Computed values

compound & space group & case & method & remark & result & experiment \\
\hline
B1 lanthanum nitride & - & - & LAK & - & calculated minimum direct band gap 0.49 eV & - \\
rhombohedral thallium bismuth telluride (TlBiTe$_2$) & R$\bar{3}$m & - & HSE06+D3 & - & calculated E$_g$ 0.52 eV & - \\
Pb3Bi(PO4)3 & Cc & on the r2SCAN structure & an optimally tuned hybrid with spin-orbit coupling & - & calculated minimum direct band gap 5.22 eV & - \\
FeSb2O4 & P42/mbc & - & vdW-DF3-opt2 & in its own antiferromagnetic order & magnetization M 0.00 Bohr magnetons per atom & - \\
cubic metallic lead (Pb) & Fm$\bar{3}$m & - & BLYP & - & bulk modulus K 32 GPa & bulk modulus = 42 GPa (fcc (cF4), powder, 300 K, energy-dispersive XRD in diamond-anvil cell) \\
trigonal Ba$_5$Nb$_4$O$_{15}$ & P$\bar{3}$m1 & - & r2SCAN+rVV10 & - & ΔE$_f$ -3.28 eV atom⁻¹ & - \\
rhombohedral cesium germanium triiodide & - & - & AM05 & - & ΔE$_f$ -0.81 eV atom⁻¹ & - \\
tetragonal Ba$_2$Cu$_3$O$_4$Cl$_2$ & I4/mmm & - & r2SCAN+rVV10 & - & ΔE$_f$ -1.81 eV atom⁻¹ & - \\
alpha-germanium monoselenide & - & - & r2SCAN+rVV10 & - & ΔE$_f$ -0.21 eV atom⁻¹ & formation enthalpy = -50.3 kJ/mol (298.15 K, fluorine combustion calorimetry) \\
ferroelectric tin hypothiodiphosphate & - & - & DFT-r2SCAN & - & cohesive energy E$_{coh}$ 3.52 eV atom⁻¹ & - \\
monoclinic Hg$_3$Se$_2$Br$_2$ & C2/m & on the r2SCAN+rVV10 structure & PBE0 & - & calculated minimum direct band gap 3.10 eV & band gap = 2.22 eV (direct) \\
orthorhombic Pb$_4$V$_2$O$_4$(Se$_2$O$_5$)(SeO$_3$)$_4$ & Fdd2 & - & DFT-HSE06 & - & calculated minimum direct band gap 3.78 eV & - \\